Simulation summary

Within PET-OMAD-S (machine-learned potential), GaIn4LuN6 (space group #12) is found to have an incompressibility of 179 GPa.
Within AM05, AlScZr2 (space group #99) is found to have a V/N of 21 Å³ per atom.
SnZr2 (space group #140) was studied in LDA, where its heat of formation equals -0.5 eV atom⁻¹.
GeSe4Zn2 (space group #121) was studied in r2SCAN, where its ω_max(Γ) of the simulation cell equals 277.1 1/cm.
Pd4Sn (space group #65) was studied in PBEsol, where its heat of formation equals -0.3 eV atom⁻¹.
Within HSE06, GaGe2Sb (space group I-42d) (at 4.5 GPa) is found to have a V/N of 24 Å³ per atom.
NSc (space group #187) was studied in HSE06 (remark: without LO-TO splitting), where its top zone-centre optical mode equals 337 1/cm. In experiments on NSc (Fm-3m), the highest zone-centre phonon is 340.7 cm⁻¹ (film, spectroscopic ellipsometry).
Within r2SCAN+D3(BJ), PtS4Se2Ti2 (space group #156) (with the lattice vectors of Hf2PtS4Se2) is found to have a calculated smallest valence-to-conduction band gap at the same k-point of 0.159 eV.